Calculated properties

formula, space group, system, observed, functional, remark, result
Ga2AlP3, "P-1, No. 2", -, -, PBE, -, theoretical largest Eg near the Fermi energy 0.756 eV; theoretical energy separation between the highest filled and lowest empty states 0.756 eV
YScTa2O8, P2, "neutral Li interstitial, 24-atom cell", -, HSE06, -, theoretical largest Eg near the Fermi energy 5.333 eV; theoretical energy separation between the highest filled and lowest empty states 0.000 eV; net μ_spin per cell 0.995 μ_B; largest atomic spin magnetic moment 0.202 μ_B
In2Si2O7, C2/m, "N substituting for O (site 2 of 3), 14.3% N", -, HSE06, doubtful, theoretical largest Eg near the Fermi energy 2.491 eV
Co3O4, Fd-3m, -, -, PBE+U, "doubtful: a missing or small moment may come from starting with too little spin, or none", theoretical largest Eg near the Fermi energy 0.660 eV; theoretical energy separation between the highest filled and lowest empty states 0.000 eV
MoSeTe, P-6m2, "neutral Te vacancy, 24-atom cell", -, LDA, -, theoretical largest Eg near the Fermi energy 0.225 eV; theoretical energy separation between the highest filled and lowest empty states 0.225 eV
MgZn4O5, C2/m, "Sn substituting for Zn (site 1 of 2), 1 in 12", "Mg0.2Zn0.8O (wurtzite, P63mc): band gap = 3.58 eV (film, 300 K, UV-Vis transmittance and reflectance)", LDA, -, theoretical largest Eg near the Fermi energy 1.037 eV; theoretical energy separation between the highest filled and lowest empty states 1.037 eV
Ta3NbO10, "Amm2, No. 38", "neutral oxygen vacancy (site 4 of 6), 28-atom supercell", -, PBEsol, -, theoretical largest Eg near the Fermi energy 1.955 eV; theoretical energy separation between the highest filled and lowest empty states 0.483 eV
LuScTa2O8, P2, -, -, r²SCAN, -, theoretical largest Eg near the Fermi energy 4.686 eV; theoretical energy separation between the highest filled and lowest empty states 4.686 eV
KLiMnO2, "C2/m, No. 12", "iron-on-manganese substitution, 1 in every 6 substituted", -, PBE+U, -, theoretical largest Eg near the Fermi energy 1.317 eV; theoretical energy separation between the highest filled and lowest empty states 1.317 eV
GeS, R3m, -, "GeS (orthorhombic distorted rocksalt, Pnma): band gap = 1.7 eV", PBEsol, -, theoretical largest Eg near the Fermi energy 0.237 eV; theoretical energy separation between the highest filled and lowest empty states 0.237 eV
YScIn2N4, "Cm, No. 8", -, -, r²SCAN, -, theoretical largest Eg near the Fermi energy 1.607 eV; theoretical energy separation between the highest filled and lowest empty states 1.607 eV
AlP, "I-4m2, No. 119", "arsenic-on-phosphorus substitution, (001)-oriented, in-plane biaxial strain of -0.8%, 1 of 27 sites doped", "undoped AlP (zinc blende, F-43m): band gap = 2.43 eV (298 K)", PBE0, -, theoretical largest Eg near the Fermi energy 3.076 eV; theoretical energy separation between the highest filled and lowest empty states 3.076 eV
RbTlTe, "Pnma, No. 62", "neutral thallium self-interstitial, 24-atom supercell", -, PBEsol+D3(BJ), -, theoretical largest Eg near the Fermi energy 0.722 eV; theoretical energy separation between the highest filled and lowest empty states 0.000 eV
pyrargyrite (Ag3SbS3), R3c, -, band gap = 1.9 eV (approximate), PBEsol, -, theoretical largest Eg near the Fermi energy 0.856 eV; theoretical energy separation between the highest filled and lowest empty states 0.856 eV
ZnSiN2, "P3m1, No. 156", "carbon-on-nitrogen substitution (next to 1 Si), 1 in every 18 substituted", -, PBEsol+D3(BJ), "doubtful: the moment doesn't fit the electron count, so bands are partly filled on this k-mesh", theoretical largest Eg near the Fermi energy 0.246 eV; theoretical energy separation between the highest filled and lowest empty states 0.000 eV
GeSi5, "Cm, No. 8", -, -, LAK, -, theoretical largest Eg near the Fermi energy 0.907 eV; theoretical energy separation between the highest filled and lowest empty states 0.907 eV